crystal  symmetry  case  experiment  theory  remark  average volume per atom [Å³/atom]
Ag2HgSiS2Se2  Fmm2, No. 42  -  -  r2SCAN+D3(BJ)  -  23.7
VCuGa2  P4/mmm, No. 123  -  -  DFT-PBEsol  -  13.2
C20H18F2N2O4  P-1, No. 2  P = 0.5 GPa  -  HSE06+D3(BJ)  doubtful: the cell isn't fully relaxed  8.7
SnGeSb  P-3m1  -  -  DFT-r2SCAN  -  35.0
PbRhF6  R-3m, No. 166  -  -  BEEF-vdW  -  14.6
PdPbF6  R-3m, No. 166  -  -  vdW-DF3-opt2  -  13.5
ZnTl2CdF6  P4/mmm, No. 123  P = 3 GPa  -  DFT-PBEsol  -  14.9
Y4CNS2  P2/m, No. 10  +0.8% (001) biaxial strain  -  PET-MAD-S 1.6 (machine-learned potential)  -  18.6
C20H16Br2  P-1  -0.75% biaxial strain in the (001) plane  unstrained C20H16Br2 (P-1): volume = 10.60 Å³/atom (133 K, diffraction)  r2SCAN+rVV10  -  10.1
Sr2Rh2Pt  Immm  -  -  DFT-r2SCAN  -  22.6
B2 AgMg  -  -  volume = 18.16 Å³/atom (diffraction)  DFT-PBEsol  -  17.7
CsRbRuCl4Br2  I-4m2, No. 119  -  -  DFT-r2SCAN  -  30.5